At the PBEsol+D3 level, Rb4AuI3 (space group #65) (P = 2 GPa) shows a volume of 40.2 Å³/atom.

At the GGA-PBEsol level, La3Ni2Au (space group #123) shows a volume of 22.6 Å³/atom.

At the r²SCAN level, RbAg2RhF6 (space group #148) (biaxial ε∥ = +0.8%, (11-20) plane) shows a volume of 16.6 Å³/atom.

Experiment gives HfPt3 (P63/mmc) a volume of 15.83 Å³/atom (diffraction). At the HSE level, L12 HfPt3 (space group #221) shows a volume of 16.0 Å³/atom.

At the HSEsol level, TiV4W (space group #216) (biaxial ε∥ = +2%, (001) plane) shows a volume of 13.9 Å³/atom.

According to MS-B86bl, Ti2VSn (space group #123) has a volume of 17.0 Å³/atom.

Experiment gives SiO2 (P41212) a volume of 14.11 Å³/atom (10 K, diffraction). At the MACE-MPA-0 (machine-learned potential) level, α-cristobalite SiO2 shows a volume of 15.5 Å³/atom.

At the r²SCAN level, Sc3AlO (space group #47) shows a volume of 17.1 Å³/atom.

According to HSE, NbPd2Zn3 (space group #99) has a volume of 15.0 Å³/atom.

According to MS-PBEl, Heusler FeCo2Ge (space group Fm-3m) (+2.4% uniaxial strain along [110]) has a volume of 11.7 Å³/atom.

According to GGA-PBEsol, Pb4Ir2Pt2C3N (space group #69) (remark: doubtful: two programs disagree under PBEsol) has a volume of 18.6 Å³/atom.

According to HSE, Cu3Au-type Ni3In (remark: doubtful) has a volume of 12.9 Å³/atom.

According to vdW-DF, BiSbSTeSe (space group #8) (biaxial ε∥ = +2%, (100) plane) has a volume of 33.9 Å³/atom.

At the GGA-PBEsol level, ordered MgSe0.5S0.5 (space group #115) (4/4 SL) shows a volume of 24.3 Å³/atom.

According to PET-OMAD-S+D3(BJ) (machine-learned potential), CuPS4 (space group P-1) has a volume of 21.3 Å³/atom.

According to r²SCAN, Ba2SrAu (space group #38) has a volume of 48.1 Å³/atom.

At the optB86b-vdW level, RhPt2 (space group #71) shows a volume of 14.8 Å³/atom.

At the r²SCAN level, Mg2Cd2HgSeTe4 (space group Cm) (-1% biaxial strain in the (010) plane) shows a volume of 33.0 Å³/atom.

In experiments on AgGaSe2 (I-42d), the volume is 24.42 Å³/atom (diffraction). At the GGA-PBEsol level, AgGaSe2 (space group P3m1) shows a volume of 21.3 Å³/atom.

At the MACE-MPA-0 (machine-learned potential) level, ordered TaAl0.25Ga0.75B (space group #8) shows a volume of 12.7 Å³/atom.

At the PET-MAD-S 1.6 (machine-learned potential) level, Rh2Ni2Mg3In (space group Fmmm) (+3% biaxial strain in the (100) plane) shows a volume of 15.0 Å³/atom.

Measurements on CsO4I (Pnma) find a volume of 21.20 Å³/atom (diffraction). According to r²SCAN, CsO4I (space group #141) has a volume of 22.1 Å³/atom.

According to MACE-MPA-0 (machine-learned potential), Sn2AlTaO6 (space group #148) has a volume of 12.3 Å³/atom.

Measurements on Ta2Ni (I4/mcm) find a volume of 15.55 Å³/atom (diffraction). According to GGA-PBEsol, CuAl2-type Ta2Ni (space group #140) has a volume of 15.2 Å³/atom.

According to vdW-DF-cx, Cu2CrS4 (space group #121) has a volume of 18.8 Å³/atom.

Experiment gives KTaO3 (Pm-3m) a volume of 12.69 Å³/atom (298 K, diffraction). At the LDA level, KTaO3 (space group #221) (initial structure: P4mm) shows a volume of 12.3 Å³/atom.

According to MS0, Sc2InN3 (space group #71) (under uniaxial strain of +3% in the [100] direction) has a volume of 12.1 Å³/atom.

When unstrained Cu2O (Pn-3m) is measured, the volume is 12.96 Å³/atom (diffraction). At the LDA+U level, Cu2O (space group Pn-3m) (+0.75% uniaxial strain along [111]) shows a volume of 11.9 Å³/atom.

At the r²SCAN+SOC level, ordered Zn0.25Cd0.5Hg0.25Se (space group #8) shows a volume of 27.3 Å³/atom.

At the GGA-PBEsol level, ordered Mg0.2Cd0.8S0.2Se0.8 (space group #44) shows a volume of 27.0 Å³/atom.

According to PET-OMAD-S (machine-learned potential), ordered Ge0.5Si0.5C (space group #115) (biaxial ε∥ = -1.2%, (001) plane) has a volume of 10.9 Å³/atom.

At the r²SCAN-L level, Ni2AlGe (space group #123) shows a volume of 12.1 Å³/atom.